Computed values

As measured, C9H8BrNO2 (P-1) at ambient pressure has a volume of 11.08 Å³/atom (296 K, diffraction). With HSE06+D3, we obtain for C9H8BrNO2 (P-1) (pressurized to 2 GPa) a mean atomic volume of 9 Å^3/atom.
Calculations on Nb6GaSn (Pm-3) (at the lattice parameters of Nb6GaGe) with WC yield a density of states N(E) averaged over approximately EF ± 0.2 eV of 1.434 states/eV per atom.